Simulation summary

When LiAlTe2 (space group P-3m1, No. 164) is calculated with GGA-PBEsol, the lowest ω_opt(Γ) (< 0 if imaginary) is 95.10 cm-1, the direction-averaged optical dielectric constant is 11.12 and the direction-averaged n(0) is 3.335.

When Cu2InAlS3Se (space group P1) is calculated with r²SCAN, the cell volume per atom is 20.5 Å3/atom.

We ran GGA-PBEsol on Ca2CdSe2F2 (space group P-4m2) (remark: without LO-TO splitting) and found that its ω_max(Γ) is 327 cm-1.

When γ-CsPbI3 (space group Pnma) (+1% biaxial strain in the (001) plane) is calculated with r²SCAN, the lowest ω_opt(Γ) (< 0 if imaginary) is 16.47 cm-1.

We ran GGA-PBEsol on Pd4Ag3 (space group I4/mmm) (on the lattice of Au4Ag3) and found that its lowest ω_opt(Γ) (< 0 if imaginary) is 42.82 cm-1.

When ordered Ge0.2Si0.8C (space group P3m1, No. 156) (fixed SnSi4C5 cell) is calculated with TPSSh, the calculated E_gap is 2.11 eV.

We ran DFT-LDA on LaGaSi (space group P-6m2, No. 187) and found that its cell volume per atom is 21.4 Å3/atom.

We ran rSCAN on Ti3Rh (space group Pm-3m, No. 221) and found that its calculated E_gap is 0.00 eV.

We ran PET-OMat-S (machine-learned potential) on Ti3NbC2N2 (space group Pmm2, No. 25) and found that its cell volume per atom is 10.6 Å3/atom.

We ran GGA-PBEsol on Ga2Si2O7 (space group C2/m, No. 12) and found that its reciprocal of the direction-averaged inverse hole effective mass is 1.540 mₑ, its shear modulus (VRH average) is 60.83 GPa, its VRH Young's modulus is 164.4 GPa, its Poisson's ratio (Hill) is 0.351 and its longitudinal sound velocity v_l (polycrystalline) is 7.704 km/s.

We ran HSE on PtCu2 (space group Fm-3m, No. 225) (remark: without LO-TO splitting) and found that its ω_max(Γ) is 189 cm-1.

We ran HSE on AlNbO4 (space group P2/c, No. 13) and found that its ρ_calc is 5.107 g/cc, its mean NN distance is 1.887 Å, its lattice constant a is 4.528 Å, its lattice constant b is 5.441 Å, its lattice parameter c is 4.855 Å and its conventional-cell β is 91.66 °.

We ran HSE on AsSb3Se4Te2 (space group R3m, No. 160) and found that its calculated direct band gap is 0.598 eV and its reciprocal of the direction-averaged inverse hole effective mass is 0.267 mₑ.

When GaAl6Sb3As4 (space group C2/m) is calculated with rSCAN, the DOS within ~0.4 eV of E_F is 0.333 states/eV per atom.

When Mg3ZnS2SeTe (space group Pm, No. 6) is calculated with vdW-DF3-opt1, the electron band mass is 0.20 mₑ.

We ran PET-OMAD-S (machine-learned potential) on MgHg2Pb2S5 (space group Imm2) and found that its cell volume per atom is 28.0 Å3/atom.

We ran r²SCAN on TaZrV2N4 (space group Pmm2, No. 25) and found that its electron-phonon resistivity at 300 K is 47.9 uOhm cm.

We ran HSE on SrSn2Se3 (space group P-3m1, No. 164) and found that its calculated direct band gap is 0.757 eV.

When TaPd (space group P4/mmm, No. 123) is calculated with r²SCAN, the lattice constant a is 2.795 Å, the lattice parameter c is 4.107 Å, the ρ_calc is 14.87 g/cc, the mean NN distance is 2.795 Å and the mean interatomic distance between tantalum and its 12 nearest neighbouring atoms is 2.832 Å.

When Ta3W2V (space group P4/mmm, No. 123) is calculated with GGA-PBEsol, the cell volume per atom is 16.2 Å3/atom.

We ran PET-MAD-S 1.6 (machine-learned potential) on Mg2AuSn (space group P4/mmm, No. 123) and found that its elastic tensor component C44 is 15.18 GPa, its Poisson's ratio (Hill) is 0.367, its longitudinal sound velocity v_l (polycrystalline) is 3.294 km/s, its transverse sound velocity v_t of the polycrystalline aggregate is 1.511 km/s and its Debye temperature (elastic) is 185.7 K.

We ran HSE on LaAu2Al (space group R-3m, No. 166) and found that its lowest ω_opt(Γ) (< 0 if imaginary) is 80.32 cm-1.

When Ti3TaGa2C2 (space group P3m1) is calculated with DFT-LDA, the cell volume per atom is 13.2 Å3/atom.

When Mg4GeSe5 (space group I4/m, No. 87) is calculated with GGA-PBEsol, the static dielectric constant is 67.6.

When In2SnBi2 (space group C2/m, No. 12) is calculated with PET-OMat-S (machine-learned potential), the cell volume per atom is 30.4 Å3/atom.

When Zn3CdS2Se2 (space group Cm, No. 8) is calculated with PET-OMat-S (machine-learned potential), the cell volume per atom is 23.4 Å3/atom.

When NaLiZnSe2 (space group P3m1, No. 156) is calculated with DFT-LDA, the Debye temperature (elastic) is 276.8 K.

When Ag2HgGeS3Se (space group Cm, No. 8) is calculated with GGA-PBEsol, the shear modulus (VRH average) is 16.46 GPa, the VRH Young's modulus is 45.11 GPa, the Poisson's ratio (Hill) is 0.370, the longitudinal sound velocity v_l (polycrystalline) is 3.667 km/s, the transverse sound velocity v_t of the polycrystalline aggregate is 1.663 km/s and the Debye temperature (elastic) is 195.8 K.

Experiment gives unstrained Al4C3 (R-3m) a volume of 11.42 Å³/atom (diffraction). We ran SCAN+rVV10 on rhombohedral Al4C3 (space group R-3m, No. 166) (-0.75% biaxial strain parallel to (11-20)) and found that its cell volume per atom is 11.2 Å3/atom.

We ran BEEF-vdW on Co3InN (space group Pm-3m, No. 221) and found that its enthalpy of formation is 0.02 eV/atom.

We ran r²SCAN on Lu2TeSeH2 (space group P-6m2, No. 187) (2/2 SL) and found that its enthalpy of formation is -1.37 eV/atom.

When Co2Al3 (space group P-3m1, No. 164) is calculated with GGA-PBEsol, the compression modulus is 150 GPa.